{"formula": "SrRu2O6", "sg": "P-31m", "expt.": "ordered moment 1.4 μB (for Ru, roughly)", "xc": "r²SCAN", "site magnetic moment (max.) [Bohr magnetons]": 1.41, "saturation magnetisation μ_0M_s [T]": 0.00, "energy change from FM to the most stable non-FM ordering [meV per magnetic atom]": -207}
{"formula": "CsCe(BO3)F2", "sg": "P-1", "xc": "r²SCAN+rVV10", "calculated bandgap energy [eV]": 2.05}
{"formula": "FePtInO5", "sg": "P1", "xc": "r²SCAN+U", "cell volume per atom [Å3/atom]": 11.2}
{"formula": "Cs2K2Tc2O3(PO4)2", "sg": "R-3m", "xc": "HSE", "site magnetic moment (max.) [Bohr magnetons]": 1.36, "saturation magnetisation μ_0M_s [T]": 0.00}